{"formula": "MoVS3Te", "sg": "#156", "xc": "r²SCAN+D3(BJ)", "ΔHf [eV atom⁻¹]": -0.9}
{"formula": "BaTiN2", "sg": "#129", "xc": "PBEsol", "remark": "doubtful", "orientationally averaged electronic relative permittivity εr,∞": 10.07, "direction-averaged n(0)": 3.174}
{"formula": "NbCu2", "sg": "I4/mmm", "xc": "PBEsol", "remark": "doubtful", "avg. Fermi velocity vF [10⁵ m/s]": 5.145}
{"formula": "V4SnTe8", "sg": "#216", "xc": "PBEsol", "volume [Å³/atom]": 25}
{"formula": "NaNbS2", "sg": "#187", "xc": "PBEsol", "volume [Å³/atom]": 18, "expt.": "NaNbS2 (P63/mmc): volume 17.81 Å³/atom (diffraction)"}
{"formula": "KAuH2", "sg": "#71", "xc": "vdW-DF-cx", "volume [Å³/atom]": 18}
{"formula": "SrCd2Br5Cl", "sg": "#8", "xc": "r2SCAN", "remark": "doubtful: two programs disagree under PBEsol", "a [Å]": 17.33}
{"formula": "SrSn2", "sg": "#164", "xc": "LDA", "ΔHf [eV atom⁻¹]": -0.6}